r2SCANh gives IrGa$_6$In$_7$Ag$_{14}$O$_{28}$ (P$\bar{3}$) a calculated band gap E$_g$ of 1.07 eV.
r2SCAN predicts that PtTi$_3$ (Pm$\bar{3}$n) has a calculated band gap E$_g$ of 0.00 eV. Experimentally, it has a band gap of 0 eV (a metal, no gap).
r2SCANh predicts that HfBaN$_2$ (P4/nmm) has a calculated band gap E$_g$ of 2.32 eV. As measured, HfBaN2 (P4/nmm) has a band gap of 2.17 eV (polycrystal, optical absorption edge).
HSE06 gives beta-cristobalite-type germanium dioxide (I$\bar{4}$2d) a calculated band gap E$_g$ of 5.81 eV. In the lab, GeO2 (rutile, P42/mnm) shows a band gap of 4.6 eV (single crystal, spectroscopic ellipsometry).
HSE06 predicts that Ca3YbS4 (Pmmm) has a calculated band gap E$_g$ of 1.38 eV.
r2SCANh gives MgSrGe (Pnma) a calculated band gap E$_g$ of 0.62 eV.
HSE06 gives Ca4TiN4 (P-1) a calculated band gap E$_g$ of 2.49 eV.
r2SCAN0 predicts that CaMg7WO4(SO4)7 (P1) has a calculated band gap E$_g$ of 7.85 eV.
HSE06 gives Sr$_7$GdAg$_8$SiO$_{32}$As$_7$ (Cm) a calculated band gap E$_g$ of 3.22 eV.
r2SCAN gives NaAlSiO4 (I-4) a calculated band gap E$_g$ of 5.67 eV.
r2SCAN gives Ga$_2$V$_2$Ti$_4$Ge$_4$C$_3$ (Cmc2$_1$) a calculated band gap E$_g$ of 0.00 eV.
r2SCAN gives La5Tl3 (P4/ncc) a calculated band gap E$_g$ of 0.00 eV.
DD-r2SCANH with spin-orbit coupling gives Ba3TiO5 (P4/ncc) a calculated band gap E$_g$ of 5.39 eV.
vdW-DF-cx predicts that Sr$_3$Na$_{12}$Rb$_2$Te$_{10}$ (R$\bar{3}$m) has a calculated band gap E$_g$ of 2.01 eV.
HSE06 gives Rb2GdScO4 (P2/m) a calculated band gap E$_g$ of 4.66 eV.
HSE06 gives boron selenide (B$_2$Se$_3$) (Cc) a calculated band gap E$_g$ of 1.99 eV.